Computed values

tetragonal SnCu₂Pd₂ [I4mm], in the unit cell of Au₂Cu₂Sn | r2SCAN (remark: without LO-TO splitting) | top zone-centre optical mode: 155 cm⁻¹
orthorhombic In₂Te [Cmcm], (100) biaxial strain, ε = +1% | HISS+SOC | V/N: 31 Å^3/atom
tetragonal GaPtLa₂ [P4/mmm] | HSE06 | theoretical E_gap: 0.0 eV
Mo2P3 [P-6m2] | rev-vdW-DF2 | D(E) averaged from about 0.2 eV below to about 0.2 eV above E_F: 0.235 states/eV per atom
NbCoNiAl [F-43m], at 3 GPa | PBEsol | softest optical mode frequency at q = 0 (negative if unstable): 111.7 cm⁻¹
HfAg2 [P6/mmm] | HISS | elastic-constant Debye temperature T_D: 244.6 K
trigonal TlRbS [P3m1] | DD-r²SCANH | theoretical E_gap: 2.7 eV
tetragonal Al₂AgRu₃Ti₂ [I4̄m2] | vdW-DF3-opt1 | D(E) averaged from about 0.2 eV below to about 0.2 eV above E_F: 0.417 states/eV per atom
rock-salt CdS [Fm-3m], +1% uniaxial strain along [111] | PBEsol+D3(BJ) | V/N: 19 Å^3/atom; vs experiment: unstrained CdS (F-43m): volume 24.81 Å³/atom (diffraction)
monoclinic ordered In₀.₅Al₀.₂₅Ga₀.₂₅Se [Cm] | LDA (remark: doubtful: it includes the strain energy of another functional's geometry) | mixing enthalpy with respect to Cm InAlSe₂ and Cm InGaSe₂: 0.705 meV/atom
orthorhombic Ag₂V₃ [Fmmm] | PET-OMat-S (machine-learned potential) | V/N: 15 Å^3/atom
hexagonal PdCaO₃ [P6₃mc], in the unit cell of BaPdO₃ | MS1 | theoretical E_gap: 2.2 eV
monoclinic Ga₃Hf₄Si₅ [Cm] | vdW-DF3-opt2 | V/N: 17 Å^3/atom
trigonal ZrTlCsF₆ [P312] | WC (remark: doubtful: it includes the strain energy of another functional's geometry) | formation energy from the elements: -3.1 eV atom⁻¹
Lu2Ni2GeSi [P-6m2] | HSE06 | theoretical E_gap: 0.0 eV
hexagonal ordered Ba₀.₅Ca₀.₅ [P6₃/mmc] | r2SCAN | in-plane ρ_0 × λ (⊥ c): 35.11 10⁻¹⁶ Ω m² | (ρλ)_c: 39.58 10⁻¹⁶ Ω m²
monoclinic Mo₃SSe₄Te [Cm], (100) biaxial strain, ε = -2.4% | rVV10 | theoretical lowest direct bandgap: 1.177 eV
rhombohedral Al₂MgS₄ [R3̄m] | PBEsol+D3(BJ) | theoretical lowest direct bandgap: 2.216 eV; vs experiment: Al2MgS4 (Pnma): band gap 4.14 eV (single crystal, 300 K, optical energy gap)
tetragonal AuCs₃Cl₂ [I4/mmm] | r2SCAN (remark: without LO-TO splitting) | top zone-centre optical mode: 114 cm⁻¹
scheelite VScO₄ | PBEsol | c44: 44.49 GPa | polycrystalline Poisson's ratio ν (Hill average): 0.396 | longitudinal sound velocity v_l (polycrystalline): 7.228 km/s | isotropic aggregate V_S: 3.004 km/s | elastic-constant Debye temperature T_D: 464.7 K
BaSrBi2S5 [Cm], +1.2% shear strain between [100] and [010] | HSE06 | theoretical E_gap: 2.0 eV
Na2H2ClF3 [Pm] | PBEsol | K_0: 14 GPa
Sc2Si [Cmcm] | HSE03+SOC | theoretical E_gap: 0.0 eV
tetragonal ordered MgSn₀.₅Si₀.₅N₂ [I4̄2m], under 15 GPa | r²SCAN-L | V/N: 11 Å^3/atom